First-principles data

With DFT-HSE06, we obtain for trigonal KLa3Se6Tl2 [P-3m1] a calculated least direct gap of 2.92 eV.
Calculations on rhombohedral TeS2 (tellurium disulfide) [R-3m] with DFT-HSE06 yield a calculated least direct gap of 0.89 eV.
Calculations on monoclinic CsIn2KSb8 [P2] (temperature: 600, carriers: electrons, doping: 19) with strained cells' stresses (r²SCAN+rVV10) yield a longitudinal modulus, as AMSET was given it of 30 GPa.
Calculations on trigonal BaGeSn [P3m1] (temperature: 300) with Boltzmann equation in PET-MAD, on a structure that the potential relaxed and DFT didn't yield a share of the lattice thermal conductivity that is tunnelling between modes at 300 K by the Boltzmann equation in a learned potential of 2.12 %, a share of the heat-carrying phonons' scattering that is by four-phonon collisions at 300 K by the Boltzmann equation in a learned potential of 9.4 %, a free path beyond which half of the heat is carried at 300 K by the Boltzmann equation in a learned potential of 16.9 nm, a lattice thermal conductivity along a at 300 K by the Boltzmann equation in a learned potential of 4.73 W/(m K), a lattice thermal conductivity along b at 300 K by the Boltzmann equation in a learned potential of 4.73 W/(m K) and a lattice thermal conductivity along c at 300 K by the Boltzmann equation in a learned potential of 4.16 W/(m K).
Calculations on monoclinic CdCu2Se3SiTe(010) [Cm] with DFT-r2SCAN yield a surface energy of 0.5 J/m².
With r²SCANh, we obtain for trigonal YTiTaO6 (yttrium titanium tantalate) [P312] a volume of 12 Å³ per atom.
With DFT-r2SCAN, we obtain for cubic N7Sc8 [Fm-3m] a volume of 12 Å³ per atom.
Calculations on hexagonal BaNb3O6 [P-62m] (spin-orbit: if heavy) with anisotropic Eliashberg theory in r²SCAN yield a superconducting temperature by anisotropic Eliashberg theory in r2SCAN, with any correction for spin-orbit coupling of 0.0 K.
Calculations on orthorhombic Ba3Bi2 [Pnma] (temperature: 300, bands: hse06, carriers: holes, doping: 19) with AMSET without the carriers' screening of phonons (r²SCAN's bands fitted to HSE06's, with spin-orbit coupling) yield a Seebeck coefficient with 10¹⁹ holes per cm³ at 300 K by AMSET of 206 μV/K, a peak power factor with holes at 300 K by AMSET of 2.7 μW/(cm K²), a peak power factor with holes at 300 K by AMSET along the best axis of 5.8 μW/(cm K²), a ratio of the best axis's peak power factor with holes at 300 K by AMSET to the worst axis's at that doping of 4.9 and a peak figure of merit with holes at 300 K for an assumed lattice of 0.08.
Calculations on VMoO5 [P4/n] with r²SCAN+U yield a bulk modulus of 27 GPa.
With HSE06+D3, we obtain for orthorhombic AlAsTe [Pnma] (remark: relaxed again to a c axis 6% shorter than its try's) a highest vibration at Γ, without the longitudinal shift, in HSE06 of 439 cm⁻¹, a share of the strongest infrared line in the strength of all, in HSE06 of 39 %, a strength of the strongest infrared line in HSE06 of 275 km/mol per formula unit and a strength per volume of all the infrared lines in HSE06 of 9.18 km/mol per Å³.
Calculations on orthorhombic BaPt3Zn2(100) [Cmmm] with r²SCAN+rVV10 yield a work function of 3.8 eV.
With HSE06 with spin-orbit coupling, we obtain for AgHgGaTe3 [Cm] a spin splitting at the conduction edge in HSE06 of 33 meV, a linear coefficient of the conduction edge's spin splitting in HSE06 of 2.28 eV Å, a share of Rashba's pattern in the conduction edge's spins in HSE06 of 55 %, a share of the conduction edge's spins on one axis in HSE06 of 100 %, an overall share of the conduction edge's spins on one axis in HSE06 of 100 % and a valley splitting of the valence edge in HSE06 of 0.000 meV.
With r²SCAN+rVV10, we obtain for cubic (SF3)(BF4) (trifluorosulfonium tetrafluoroborate) [I23] a volume of 25 Å³ per atom. In the lab, (SF3)(BF4) (Pnma) shows a volume of 13.77 Å³/atom (diffraction).
With r²SCAN+rVV10, we obtain for orthorhombic CuCl2 (copper(II) chloride) [Pnma] a highest vibration at Γ, without the longitudinal shift of 313 cm⁻¹, a frequency of the strongest infrared line of 276 cm⁻¹, a share of the strongest infrared line in the strength of all of 67 %, a strength of the strongest infrared line of 195 km/mol per formula unit and a strength per volume of all the infrared lines of 4.64 km/mol per Å³.
With r²SCAN, from the Fermi surface, we obtain for tetragonal AgZn3 [P-4m2] a mean plasma frequency of 5.39 eV.